Calculated properties

TlInP<sub>2</sub>Se<sub>6</sub> (P-1) / MS2 / lattice constant a 6.512 Å / lattice constant b 7.888 Å / lattice constant c 12.183 Å / cell angle α 101.93 degrees / cell angle β 93.61 degrees / cell angle γ 111.24 degrees
FeB-type TiB / DFT-PBE / lattice constant a 6.112 Å / lattice constant b 3.053 Å / lattice constant c 4.567 Å; vs expt.: a = 6.14, c = 4.57 Å (polycrystal, Debye-Scherrer X-ray powder diffraction, on the paper's own axes)
RbClO<sub>3</sub> (R3m) / optB88-vdW (remark: without LO-TO splitting) / highest zone-center phonon frequency 861 cm-1
3R-CuInO<sub>2</sub> / rVV10 / volume 14.4 Å³/atom; vs expt.: volume 13.60 Å³/atom (diffraction)
karrooite (MgTi<sub>2</sub>O<sub>5</sub>) / BLYP / volume 11.9 Å³/atom; vs expt.: volume 11.37 Å³/atom (diffraction)
hexagonal Mn<sub>5</sub>Si<sub>3</sub> / BLYP / volume 12.9 Å³/atom; vs expt.: volume 12.44 Å³/atom (diffraction)
BaAg2SnS4 (I222) / DFT-PBEsol / volume 24.3 Å³/atom; vs expt.: volume 24.78 Å³/atom (diffraction)
antifluorite Na<sub>2</sub>O / MS2 / theoretical band gap 2.26 eV
Ba<sub>3</sub>P<sub>3</sub>O<sub>10</sub>Cl (Pca2<sub>1</sub>) / revPBE / theoretical least direct gap 5.31 eV
CaSiN<sub>2</sub> (Pbca), structure from r2SCAN relaxation / HSE06 with spin-orbit coupling / theoretical band gap 4.75 eV; vs expt.: optical gap 4.16 eV (orthorhombic, powder, diffuse reflection spectrum)
pyrite-type MnTe<sub>2</sub> (Pa-3) / r2SCAN, corrected for spin-orbit coupling / theoretical band gap 0.00 eV
Ruddlesden-Popper Ba<sub>3</sub>Zr<sub>2</sub>S<sub>7</sub> (P4<sub>2</sub>/mnm) / BEEF-vdW / volume 27.3 Å³/atom; vs expt.: volume 26.32 Å³/atom (153 K, diffraction)
zinc blende HgSe / PBE0 / volume 29.4 Å³/atom; vs expt.: volume 28.15 Å³/atom (diffraction)
Lu<sub>5</sub>Sn<sub>3</sub> (P6<sub>3</sub>/mcm) / HSE06, corrected for spin-orbit coupling / formation energy -0.76 eV/atom
RhGe (Pnma) / MS2 / lattice constant a 5.658 Å / lattice constant b 3.222 Å / lattice constant c 6.460 Å; vs expt.: a = 5.7, b = 3.25, c = 6.48 Å (diffraction, on the paper's own axes)
monoclinic ZrO<sub>2</sub> (P2<sub>1</sub>/c) / BLYP / formation energy -3.57 eV/atom; vs expt.: formation enthalpy -1100.6 kJ/mol (monoclinic, 298 K)
LaV<sub>2</sub>Al<sub>20</sub> (Fd-3m) / DFT-PBE / longitudinal speed of sound 7.11 km/s / transverse speed of sound 4.22 km/s / Debye temperature 542 K; vs expt.: Debye temperature 510 K (calorimetric, approximate value, specific heat)
cubic Cs<sub>2</sub>KMnF<sub>6</sub> / B3LYP (remark: in the listed cell's axes, as a mean over any domains of the calculated I4/mmm structure) / elastic constant C11 59.2 GPa / elastic constant C12 19.2 GPa / elastic constant C13 19.2 GPa / elastic constant C33 59.2 GPa / elastic constant C44 14.4 GPa / elastic constant C66 14.4 GPa
perovskite KMgF<sub>3</sub> (Pm-3m) / BLYP / volume 13.5 Å³/atom; vs expt.: volume 12.67 Å³/atom (diffraction)
GaSb, cell and ions relaxed in r2SCAN+rVV10 / LC-ωPBE / theoretical least direct gap 4.98 eV; vs expt.: band gap 0.68 eV (300 K)
Ag<sub>8</sub>SnSe<sub>6</sub> (Pmn2<sub>1</sub>) / optB88-vdW (remark: it relaxed far from the starting structure) / volume 23.5 Å³/atom; vs expt.: volume 22.80 Å³/atom (diffraction)
B1 LiCl / rev-vdW-DF2 / volume 16.6 Å³/atom; vs expt.: volume 17.00 Å³/atom (diffraction)
stannite Cu<sub>2</sub>ZnGeSe<sub>4</sub> (I-42m) / r2SCAN+rVV10 / lattice constant a 5.551 Å / lattice constant c 11.144 Å; vs expt.: a = 5.62, c = 11.06 Å (stannite)
GaAs, structure from r2SCAN relaxation / B3LYP / theoretical band gap 1.44 eV; vs expt.: band gap 1.43 eV (bulk)